DFT results

rock-salt InN (Fm-3m), -0.8% uniaxial strain along [001]
functional: GFN1-xTB (tight binding)
remark: without LO-TO splitting
top optical phonon: 275 cm⁻¹
experiment: InN (F-43m): highest zone-centre phonon 457 cm⁻¹ (film, Raman scattering)

GaHg2AgS4 (Pmn2_1, No. 31)
functional: SevenNet-l3i5 (machine-learned potential)
remark: without LO-TO splitting
top optical phonon: 314 cm⁻¹

KNbO3 (Pm-3m)
functional: PET-OMAD-S (machine-learned potential)
remark: without LO-TO splitting
top optical phonon: 472 cm⁻¹
experiment: highest zone-centre phonon 815 cm⁻¹ (cubic, 1180 K, LO3 mode, IR reflectance)

PdLiSi2 (Cmcm, No. 63)
functional: MACE-MPA-0 (machine-learned potential)
remark: doubtful: it relaxed to a cell whose proportions differ from the given one's by over 8%; without LO-TO splitting
top optical phonon: 430 cm⁻¹

TaScO4 (Cmmm, No. 65), -3.6% equibiaxial strain in (001), other strain components zero
functional: GGA-PBE
remark: without LO-TO splitting
top optical phonon: 881 cm⁻¹

ZrGeO4 (P4/mmm, No. 123)
functional: SevenNet-l3i5 (machine-learned potential)
remark: without LO-TO splitting
top optical phonon: 656 cm⁻¹
experiment: ZrGeO4 (I41/a): highest zone-centre phonon 802 cm⁻¹ (powder, Raman spectroscopy)

Hf2SrSnO6 (Amm2, No. 38)
functional: MACE-MPA-0 (machine-learned potential)
remark: without LO-TO splitting
top optical phonon: 751 cm⁻¹

Gd2O2Te (I4/mmm, No. 139)
functional: GGA-PBEsol
remark: without LO-TO splitting
top optical phonon: 490 cm⁻¹

Ga3Pb3Ca2 (P-4m2, No. 115)
functional: PET-MAD-S 1.6 (machine-learned potential)
remark: without LO-TO splitting
top optical phonon: 185 cm⁻¹

SnI4 (P-43m, No. 215)
functional: LDA
remark: without LO-TO splitting
top optical phonon: 194 cm⁻¹

Ba2VNiO6 (P4/mmm)
functional: PET-OMat-S (machine-learned potential)
remark: without LO-TO splitting
top optical phonon: 603 cm⁻¹

1T-VS2, lattice fixed to that of PtS2
functional: PBE+D3(BJ)
remark: without LO-TO splitting
top optical phonon: 322 cm⁻¹
experiment: unstrained VS2 (P-3m1): highest zone-centre phonon 390 cm⁻¹ (powder, 5 K, far-infrared absorption in a CsI pellet)

AlIn2SbAs2 (I-4m2, No. 119), (001) biaxial strain, ε = -1%
functional: PET-OMat-S (machine-learned potential)
remark: without LO-TO splitting
top optical phonon: 324 cm⁻¹

CdI2-type HfSe2
functional: r2SCAN+rVV10
remark: without LO-TO splitting
top optical phonon: 222 cm⁻¹

ReW3 (Immm, No. 71), +1.5% [001] uniaxial strain
functional: MACE-MPA-0 (machine-learned potential)
remark: without LO-TO splitting
top optical phonon: 178 cm⁻¹

galena (PbS), (001) biaxial strain, ε = +0.5%
functional: LDA
remark: without LO-TO splitting
top optical phonon: 59 cm⁻¹
experiment: unstrained PbS (Fm-3m): highest zone-centre phonon 65 cm⁻¹ (at 300 K)

ordered In0.5Ga0.5P (P-4m2, No. 115), lattice fixed to that of InGaAs2
functional: LDA
remark: without LO-TO splitting
top optical phonon: 299 cm⁻¹
experiment: unstrained In0.5Ga0.5P (alloy, F-43m): highest zone-centre phonon 372 cm⁻¹ (infrared transmission)

ordered Ge0.5Si0.5S2 (I-4, No. 82), +3% [001] uniaxial strain
functional: PET-OMat-S (machine-learned potential)
remark: without LO-TO splitting
top optical phonon: 503 cm⁻¹

GaP, applied [110]–[001] shear of +4.5%
functional: GFN1-xTB (tight binding)
remark: without LO-TO splitting
top optical phonon: 314 cm⁻¹
experiment: unstrained GaP (zinc blende, F-43m): highest zone-centre phonon 367 cm⁻¹ (Raman spectroscopy)

beta′-ZnAg (Pm-3m)
functional: CHGNet 0.3.0 (machine-learned potential)
remark: without LO-TO splitting
top optical phonon: 102 cm⁻¹

ordered InSe0.75S0.25 (Pm-3m, No. 221), -1.5% [111] uniaxial strain
functional: GGA-PBEsol
remark: without LO-TO splitting
top optical phonon: 157 cm⁻¹

ordered Na0.5Li0.5S (P6_3/mmc, No. 194)
functional: GGA-PBE
remark: without LO-TO splitting
top optical phonon: 471 cm⁻¹

AgAuS (Cmcm)
functional: LDA
remark: without LO-TO splitting
top optical phonon: 301 cm⁻¹

ordered Ga0.25Al0.75N (P-43m, No. 215), applied [001]–[110] shear of +5.4%
functional: r²SCAN
remark: without LO-TO splitting
top optical phonon: 739 cm⁻¹